Formula & Symmetry & System & Method & Remark & Result & lab value \\
\hline
tetragonal CuTa & P4/mmm & - & PET-OMAD-S (machine-learned potential) & - & elastic stiffness coefficient c$_{44}$ 98.32 GPa & - \\
tetragonal Gd$_{2}$CuO$_{4}$ (gadolinium cuprate) & I4/mmm & +1.5% biaxial strain in the (001) plane & MACE-MPA-0 (machine-learned potential) & - & volume per atom 13.3 Å3/atom & unstrained Gd2CuO4 (I4/mmm): volume 12.85 Å³/atom (diffraction) \\
InBN2 & R3m & at 8 GPa & PET-OMat-S (machine-learned potential) & - & volume per atom 10.3 Å3/atom & - \\
orthorhombic Zn$_{2}$MgO$_{3}$ & Imm2 & - & PBEsol & - & total (electronic + ionic) dielectric constant 8.2 & - \\
TiV4Si3 & I4/mcm & +1.2% biaxial strain in the (001) plane & r²SCAN & - & lattice parameter a 9.622 angstrom; length of lattice vector c 4.651 angstrom; calculated density 5.181 g/cm³; mean NN distance 2.466 angstrom; shortest bond length from Si to its first coordination sphere 2.326 angstrom; distance from Si to its farthest first-shell neighbor 2.727 angstrom & - \\
orthorhombic SnHfO$_{4}$ & Cmmm & +2.4% uniaxial strain along [001] & PBEsol & - & lowest zone-centre optic mode frequency (negative when imaginary) 115.0 cm^-1 & - \\
monoclinic AlInO$_{3}$ & C2/m & - & MACE-MPA-0 (machine-learned potential) & without LO-TO splitting & top zone-centre optical mode 741 cm^-1 & - \\
orthorhombic Zn$_{3}$Ni$_{10}$Si$_{3}$ & Amm2 & -0.75% biaxial strain in the (010) plane & PBEsol & - & density of states N(E) averaged over approximately E$_{F}$ ± 0.4 eV 0.496 states/eV per atom; ΔE vs. the undeformed cell 0.560 meV/atom; mean biaxial stress (tension positive) -1.054 GPa & - \\
B2 TiPd & Pm-3m & - & PW91 & - & density of states N(E) averaged over approximately E$_{F}$ ± 0.2 eV 1.569 states/eV per atom; Fermi-surface average of v$_{F}$ 3.527 10⁵ m/s & - \\
tetragonal CoFe$_{6}$Mn & I4/mmm & - & r2SCAN+rVV10 & - & net magnetic moment μ 2.61 μ_B/atom & - \\
orthorhombic lanthanum scandate & - & +1.5% uniaxial strain along [001] & HSE06 & - & calculated E$_{gap}$ 5.81 eV & unstrained LaScO3 (Pnma): band gap 6.0 eV (onset of optical conductivity) \\
orthorhombic HfZrPb$_{2}$O$_{6}$ & Pmm2 & +1% biaxial strain in the (001) plane & r²SCAN & - & lattice parameter a 4.165 angstrom; cell parameter along the b axis 8.335 angstrom; length of lattice vector c 4.189 angstrom; calculated density 8.906 g/cm³; mean NN distance 2.143 angstrom; shortest bond length from Zr to its first coordination sphere 1.982 angstrom & - \\
orthorhombic Zn$_{3}$CaO$_{4}$ & Pmm2 & - & PW91 & doubtful: it includes the strain energy of another functional's geometry & energy relative to the I-42m ordering 12.84 meV/atom & - \\
delta′-NbN & P63/mmc & - & LDA & - & density of states N(E) averaged over approximately E$_{F}$ ± 0.2 eV 0.203 states/eV per atom & - \\
orthorhombic SnHfS$_{4}$ & Cmmm & -1.5% uniaxial strain along [100] & PET-OMAD-S (machine-learned potential) & - & volume per atom 22.2 Å3/atom & - \\
NaMnO2 & P-1 & -1% biaxial strain in the (001) plane & MACE-MPA-0+D3(BJ) (machine-learned potential) & - & ΔE vs. the undeformed cell 2.190 meV/atom; mean biaxial stress (tension positive) -3.220 GPa & - \\
ZrTiPd2Si4 & Pm & - & vdW-DF-C09 & doubtful: it includes the strain energy of another functional's geometry & enthalpy of formation -0.56 eV per atom & - \\
ZrSi3O8 & P-4m2 & +1.5% biaxial strain in the (001) plane & PBEsol & - & volume per atom 20.2 Å3/atom & - \\
rhombohedral Pb$_{2}$ZrTiO$_{6}$ (PZT 50/50) & R3m & - & HSE06 & - & calculated E$_{g}$ (direct) 4.220 eV & - \\
rhombohedral BiFeO$_{3}$ (bismuth ferrite) & R3m & - & PBE & - & enthalpy of formation -1.21 eV per atom & - \\
β-lithium aluminide & - & +1% uniaxial strain along [001] & PET-OMAD-S (machine-learned potential) & without LO-TO splitting & top zone-centre optical mode 358 cm^-1 & - \\
rhombohedral Hg$_{3}$Cd$_{2}$S$_{3}$Se$_{2}$ & R3m & - & r²SCAN & - & volume per atom 27.2 Å3/atom & - \\
tetragonal SnMgO$_{2}$ & I4mm & - & SevenNet-0+D3(BJ) (machine-learned potential) & - & volume per atom 17.1 Å3/atom & - \\
tetragonal Zn$_{2}$SnPAs & P4mm & - & PET-OMat-S (machine-learned potential) & - & volume per atom 23.2 Å3/atom & - \\
cubic SiSn & Pm-3m & - & LDA & doubtful & density of states N(E) averaged over approximately E$_{F}$ ± 0.2 eV 0.519 states/eV per atom & - \\
orthorhombic NbTaO$_{5}$ & Pmn2$_{1}$ & - & PBEsol & - & lattice parameter a 3.834 angstrom; cell parameter along the b axis 3.901 angstrom; length of lattice vector c 12.96 angstrom; calculated density 6.066 g/cm³; mean NN distance 1.885 angstrom; shortest bond length from Nb to its first coordination sphere 1.802 angstrom & - \\
monoclinic PtHfS$_{4}$ & P2/m & -1.2% biaxial strain in the (100) plane & rev-vdW-DF2 & - & lattice parameter a 5.801 angstrom; cell parameter along the b axis 3.564 angstrom; length of lattice vector c 5.840 angstrom; calculated density 6.906 g/cm³; mean NN distance 2.448 angstrom; shortest bond length from Pt to its first coordination sphere 2.421 angstrom & - \\
ZrHfSe$_{2}$Te$_{2}$ & - & atomically thin sheet, +1.5% uniaxial strain along a shortest lattice vector & PBEsol & doubtful & density of states N(E) averaged over approximately E$_{F}$ ± 0.2 eV 0.127 states/eV per atom & - \\
tetragonal Bi$_{2}$LaCsO$_{7}$ & P4/mmm & - & PBE & doubtful & density of states N(E) averaged over approximately E$_{F}$ ± 0.4 eV 0.140 states/eV per atom & - \\
tetragonal AgCsO & I4/mmm & +0.75% uniaxial strain along [100] & PBEsol & - & ΔE vs. the undeformed cell 0.111 meV/atom; σ$_{uniaxial}$ (tensile > 0) 0.233 GPa & - \\
rhombohedral TiCrCN & R3m & -1% biaxial strain in the (0001) plane & PBEsol & not the ground state & volume per atom 8.8 Å3/atom & - \\
tetragonal BaCaFe₂O₆ & P4/mmm & spins ferromagnetic & PBEsol & - & lattice parameter a 3.828 angstrom; length of lattice vector c 7.589 angstrom; calculated density 5.750 g/cm³; mean NN distance 2.044 angstrom & - \\